rutile VO2 [P42/mnm], +0.75% uniaxial strain along [110] | MACE-MPA-0 (machine-learned potential) | volume: 10 Å³/atom; vs measured: unstrained VO2 (P42/mnm): volume = 9.77 Å³/atom (diffraction)
monoclinic HfTiO4 [Pm] | MACE-MPA-0 (machine-learned potential) | bulk modulus: 169 GPa; vs measured: HfTiO4 (columbite-type (alpha-PbO2), disordered cations, Pbcn): bulk modulus = 147 GPa (ceramic, 300 K, high-pressure x-ray diffraction)
O1-NiO2 [P-3m1] | HSE06+D3 | lattice constant a: 2.761 Å | density: 4.978 g/cm³ | mean distance to the nearest neighbour: 1.846 Å | shortest distance from O to its first shell of neighbours: 1.846 Å | longest distance from O to its first shell of neighbours: 1.846 Å
tetragonal UNiSn2 [P4/nmm] | PET-OMat-S (machine-learned potential) (remark: not the ground state) | elastic constant C44: 32.48 GPa | Poisson's ratio (Hill average): 0.298 | longitudinal speed of sound in a polycrystal: 3.542 km/s | transverse speed of sound in a polycrystal: 1.898 km/s | elastic Debye temperature: 226.7 K
tetragonal CaCoGe [P4/nmm], at 6 gigapascals | r2SCAN+rVV10 | density of states within about 0.2 eV of the Fermi level: 0.548 states/eV per atom
Sr2Cu2Cr2TeS5 [Pm] | HSEsol | calculated band gap: 1.3 eV
trigonal InScPt2Ga2 [P-3m1], at 7.5 gigapascals | MS-PBEl (remark: doubtful: the cell isn't fully relaxed) | density of states within about 0.2 eV of the Fermi level: 0.401 states/eV per atom
monoclinic CuNCO [Cm], ε = +3.6% along [010], all other strain components zero | TASK | calculated band gap: 3.1 eV
tetragonal La3Mg4Tb [P4/mmm] | DFT (PBEsol) (remark: doubtful: the k-mesh, or the interpolation on it, may be too coarse) | lattice constant c: 15.54 Å
orthorhombic Al4Se4TeS [Pmm2], +3% (100) biaxial strain | GW (G₀W₀@r2SCAN) | calculated band gap: 3.8 eV
Rb3AuGe4 [Pmmn] | DFT (PBEsol) (remark: doubtful) | hole mass (harmonic mean over directions): 0.824 m_e
rhombohedral W4SO7 [R3] | SG4 | density of states within about 0.4 eV of the Fermi level: 0.484 states/eV per atom
hexagonal Ta2VRu3 [P63/mmc] | DFT (PBEsol) | volume: 15 Å³/atom
Ag4SeF2 [P2/m] | MS-B86bl (remark: doubtful: it includes the strain energy of another functional's geometry) | energy relative to the I4/mmm structure: -59.91 meV/atom
trigonal ZnSc2GeO6 [P-3m1] | rev-vdW-DF2 | lowest optical phonon at the zone centre (negative if imaginary): 48.24 cm⁻¹
γ-ZrH [P42/mmc], -0.8% (001) biaxial strain | PET-MAD-S 1.6 (machine-learned potential) | lowest optical phonon at the zone centre (negative if imaginary): 165.2 cm⁻¹
rhombohedral Bi3PTe6 [R3m] | r2SCAN+rVV10 | volume: 33 Å³/atom
Pt4Mn5 [I4/mmm], on the lattice of Pt4Ni5 | DFT (PBEsol) (remark: doubtful) | mean distance to the nearest neighbour: 2.480 Å | mean distance from the Mn site to its 12 nearest neighbours: 2.581 Å
tetragonal HfFe2In [P4/mmm], lattice fixed to that of TiFe2In | DFT (r2SCAN) (remark: doubtful: it relaxed to a cell whose proportions differ from the given one's by over 8%) | density of states within about 0.2 eV of the Fermi level: 0.833 states/eV per atom | mean Fermi velocity: 2.919 10⁵ m/s | spin polarisation near the Fermi level: -20.88 % | largest spin moment on one atom: 2.364 μB | orbital moment of the most magnetic element: 0.094 μB
monoclinic Ge5Si7C4 [Pm], ε = +2% along [001], all other strain components zero | DFT (r2SCAN) | density of states within about 0.4 eV of the Fermi level: 0.069 states/eV per atom | energy relative to the unstrained cell: 4.354 meV/atom | uniaxial stress, positive in tension: 4.453 GPa
cubic KFeO3 [Pm-3m], magnetic ordering: UUD | DFT (LDA) | net magnetic moment: 0.3 μB/atom
Al5As2Sb3 [R-3m] | BEEF-vdW | calculated band gap: 0.0 eV
Ta2Se [P4/nmm], -1% biaxial strain in the (001) plane | r2SCAN+D3(BJ) | volume: 18 Å³/atom; vs measured: unstrained Ta2Se (P4/nmm): volume = 18.67 Å³/atom (diffraction)
monoclinic ZrPd2CoSi4 [Pm] | DFT (LDA) (remark: doubtful: it includes the strain energy of another functional's geometry) | formation energy: -0.6 eV/atom
triclinic C14H4Br10 [P-1], at 1 gigapascals | DFT (LDA) | calculated band gap: 2.4 eV
hexagonal Cu2Ge [P-62m] | hybrid DFT (HSE06) | density of states within about 0.2 eV of the Fermi level: 0.225 states/eV per atom
triclinic C14H14N4O4 [P-1], at 1 gigapascals | r2SCAN+D3(BJ) | volume: 9 Å³/atom; vs measured: C14H14N4O4 (P-1) at ambient pressure: volume = 9.93 Å³/atom (298 K, diffraction)
tetragonal Co4Rh5Zn [P4/mmm] | DFT (r2SCAN) | volume: 13 Å³/atom
RaCr2Bi2 [I4/mmm], -1% biaxial strain in the (110) plane | DFT (PBEsol) | lattice constant a: 4.719 Å | lattice constant c: 12.50 Å | density: 8.924 g/cm³ | mean distance to the nearest neighbour: 2.951 Å | shortest distance from Bi to its first shell of neighbours: 2.762 Å | longest distance from Bi to its first shell of neighbours: 2.762 Å
monoclinic CoRuCu10 [Pm] | DFT (PBEsol) | density: 9.593 g/cm³ | mean distance to the nearest neighbour: 2.463 Å
α-KrF2, at 2 gigapascals | DFT (LDA) | volume: 15 Å³/atom
orthorhombic ZnGaSnAs3 [Imm2] | DFT (LDA) | volume: 24 Å³/atom